First-principles data

crystal  symmetry  case  observed  method  remark  result
Ta10MoW  C2/m  +1.5% biaxial strain in the (001) plane  -  GGA-PBEsol  -  D(E) averaged from about 0.4 eV below to about 0.4 eV above EF 1.139 states/eV per atom; strain energy 6.656 meV atom⁻¹; mean in-plane stress (negative in compression) 3.750 GPa
In₂Al₄N₃P₃  Cm, No. 8  -  -  PET-MAD-S 1.6 (machine-learned potential)  -  volume per atom 16.5 Å^3/atom
Cs₂K₂Cd₄AsP₃  Cm, No. 8  -  -  HSE  -  theoretical Eg (direct) 0.799 eV
Mg₃Cu₂In  P4/mmm, No. 123  -  -  TM  -  E_form -0.04 eV/atom
MgAs₂O₆  P3̄1m, No. 162  -  -  GGA-PBEsol  -  Hill shear modulus 82.12 GPa; VRH Young's modulus 206.4 GPa; stiffness matrix element C11 351.8 GPa; stiffness matrix element C12 135.5 GPa; stiffness matrix element C13 53.26 GPa
FeCoNi₂  P4/mmm, No. 123  -2% biaxial strain in the (001) plane  -  PBEsol+DMFT  -  theoretical energy band gap 0.00 eV
Na2HgSiS4  I-42m  -  -  HSE  -  theoretical Eg (direct) 2.812 eV; mh* (harmonic average over directions) 1.309 m0
YLiO₂  R3̄m, No. 166  -  -  HSE  -  E_form -3.01 eV/atom
K₂YO₆Br  Fm3̄m, No. 225  -  -  SCAN+rVV10  doubtful  mh* (harmonic average over directions) 1.840 m0
trirutile zinc tantalate  -  -  -  SevenNet-0 (machine-learned potential)  -  E_form -2.56 eV/atom
CsK4CuO2Se  P4/mmm  -0.75% uniaxial strain along [001]  -  HSE  -  theoretical energy band gap 2.57 eV
ordered Zn₀.₅Cd₀.₅O  P4/mmm, No. 123  +1.2% uniaxial strain along [001]  -  r²SCAN  without LO-TO splitting  maximum zone-center phonon frequency (no LO-TO splitting) 467 1/cm
MgZnSe2  R3m  -3.6% biaxial strain in the (0001) plane  -  evGW0@r2SCAN  -  theoretical Eg (direct) 3.396 eV
BiSbSiO₅  Cm, No. 8  -  -  GGA-PBEsol  -  electron effective mass 0.41 m0
Y2BiO2  I4/mmm  -  -  HISS  -  volume per atom 20.1 Å^3/atom
magnesium selenide  P4₂/mnm, No. 136  -  -  GGA-PBEsol  -  minimum optical phonon frequency ω_min at the Γ point (imaginary modes negative) 23.91 1/cm
RbKLi₂Te₂  P4mm, No. 99  -  -  DD-r2SCANH  -  theoretical Eg (direct) 3.999 eV
RbBa₂TaO₅  Immm, No. 71  -1.6% biaxial strain in the (010) plane  -  r2SCANh  -  theoretical energy band gap 4.67 eV
zirconium tetrachloride  I4̄2m, No. 121  at 8 GPa  ZrCl4 (P2/c) at ambient pressure: volume 27.82 Å³/atom (diffraction)  DFT-LDA  -  volume per atom 21.3 Å^3/atom
ScGa2AlN4  Cmmm  -  -  r²SCAN  doubtful  mh* (harmonic average over directions) 0.655 m0
scheelite-type barium molybdate  I4₁/a, No. 88  -0.75% biaxial strain in the (001) plane  unstrained BaMoO4 (I41/a): static permittivity 9.3 (ceramic, microwave frequency)  r²SCAN  -  static dielectric constant κ 9.4
LiPd₂Au₉  P3̄m1, No. 164  -  -  r²SCAN  without LO-TO splitting  maximum zone-center phonon frequency (no LO-TO splitting) 273 1/cm
LaHfNbO₆  P3̄1c, No. 163  -1% biaxial strain in the (0001) plane  -  r2SCAN+D3(BJ)-ATM  -  static dielectric constant κ 27.0
Sn₇Se₅Te₂  R3̄m, No. 166  -  -  r²SCAN  without LO-TO splitting  maximum zone-center phonon frequency (no LO-TO splitting) 151 1/cm